formula; space group; method; result; measured
NaBr; P63/mmc, hexagonal; DFT (r2SCAN); volume 32.1 Å³/atom; NaBr (Fm-3m): volume = 26.64 Å³/atom (diffraction)
LiMgH3; R3c, rhombohedral; DFT (r2SCAN); mass that the first step gives off as H2 5.88 %; -